At the HISS level, a (010)-oriented surface of In3Ga2P3Sb2 (space group Cm) (8.4 Å thick layer) shows a calculated E_gap of 1.8 eV. At the HSE06 hybrid DFT level, the (10-10) surface of Sr2Au3Ga6 (space group P-62m) (6.8 Å film) shows a calculated E_gap of 0.0 eV. According to r2SCAN meta-GGA, a (110)-oriented surface of full-Heusler TiFe2Si (9.9 Å thick layer) has a calculated E_gap of 0.0 eV. In experiments on TiFe2Si (full Heusler L2_1, Fm-3m), the band gap is 0.4 eV (film, 300 K, optical absorption). According to mTASK, a (100)-oriented surface of RaCd2P2 (space group I4/mmm) (8.5 Å thick layer) has a calculated E_gap of 1.4 eV. At the GW (G0W0@r²SCAN) level, a (100)-oriented surface of MgC2 (space group P42/mnm) (11.8 Å thick layer) shows a calculated E_gap of 4.6 eV. According to PBEsol+DMFT, ZnVO3 (space group Cmcm) has a calculated E_gap of 1.1 eV. At the r²SCAN+SOC level, a (100)-oriented surface of Pd5Te (space group Cmmm) (8.1 Å thick layer) shows a calculated E_gap of 0.0 eV. In the lab, bulk Pd5Te (phase not stated) shows a band gap of 0 eV (a metal, no gap). According to DFT (PBEsol), the (11-20) surface of In3AlP4 (space group R-3m) (5.7 Å film) has a calculated E_gap of 0.0 eV. When In3AlP4 (alloy, P63mc) is measured, the band gap is 2.05 eV (nanostructure, 300 K, cathodoluminescence). According to HSE06 hybrid DFT, the (100) surface of Hf4MoGe3 (space group I4/mcm) (10.4 Å film) has a calculated E_gap of 0.0 eV. According to DFT (PBEsol), a (010) film of BaSi2 (about 8 Å thick) has a calculated E_gap of 0.0 eV. According to TM, a (100)-oriented surface of NbNiSi2 (space group P4/nmm) (8.9 Å thick layer) has a calculated E_gap of 0.0 eV. According to HSE06 hybrid DFT, a (110)-oriented surface of Ba5Ca (space group Amm2) (9.1 Å thick layer) has a calculated E_gap of 0.0 eV. According to HSE06 hybrid DFT, AuAg4Al (space group Cmmm) has a calculated E_gap of 0.0 eV. At the HSE06+D3(BJ) level, a free-standing 2D crystal of AsP3 (space group Pm) (3 layers thick) shows a calculated E_gap of 1.4 eV. At the r2SCAN meta-GGA level, a film with its surfaces parallel to the (110) planes of MnAu8Cu2 (slab thickness of about 8 Å, indexed in the ordered cell, Au atoms nearest the surface replaced with Ag) shows a calculated E_gap of 0.0 eV. At the DFT-LDA level, Pd8SbP2 (space group C2/m) shows a calculated E_gap of 0.0 eV. According to HSE06 hybrid DFT, a (11-20)-oriented surface of ZrNb3CN3 (space group P3m1) (6.1 Å thick layer) has a calculated E_gap of 0.0 eV. According to DFT (PBEsol), a (11-20)-oriented surface of Pb3Sn2Se2Te3 (space group R3m) (4.4 Å thick layer) has a calculated E_gap of 1.0 eV. According to HSE06 hybrid DFT, a (100)-oriented surface of CaScPt2Al (space group I-4m2) (10.4 Å thick layer) has a calculated E_gap of 0.0 eV. At the rev-vdW-DF2 level, Co2Se2BrCl (space group P-1) shows a calculated E_gap of 0.5 eV. According to HSE06 hybrid DFT, a (110)-oriented surface of LaYRhCu (space group F-43m) (4.9 Å thick layer) has a calculated E_gap of 0.0 eV. At the HSE12 level, a (11-20)-oriented surface of KBiTe2 (space group R-3m) (4.5 Å thick layer) shows a calculated E_gap of 2.5 eV. At the HSE06 hybrid DFT level, a (100)-oriented surface of Ti2RhSi2 (space group C2/m) (8.6 Å thick layer) shows a calculated E_gap of 0.0 eV. According to DFT (PBEsol), RhPt5Pd4 (space group P4/mmm) has a calculated E_gap of 0.0 eV. According to AM05, TiNi3 (space group I4/mmm) has a calculated E_gap of 0.0 eV. According to r2SCAN meta-GGA, a (001)-oriented surface of ScSe2 (space group C2/m) (20.9 Å thick layer) has a calculated E_gap of 0.8 eV. At the r²SCAN+SOC level, the (100) surface of IrPdZnSn (space group I-4m2) (10.3 Å film) shows a calculated E_gap of 0.0 eV. At the N12 level, a film with its surfaces parallel to the (100) planes of Hf4Se (~8 Å thick, outermost Hf replaced by Zr) shows a calculated E_gap of 0.0 eV. At the M08-SO level, Zn6Cd2SeTe7 (space group Pmm2) shows a calculated E_gap of 2.9 eV. According to r2SCAN meta-GGA, the (10-10) surface of Sc2HfZn6 (space group P6/mmm) (12.9 Å film) has a calculated E_gap of 0.0 eV. According to HSE06 hybrid DFT, CuLi4 (space group I4/m) has a calculated E_gap of 0.0 eV. At the M11 level, Ga6Al2P4SbAs3 (space group Cm) shows a calculated E_gap of 5.4 eV.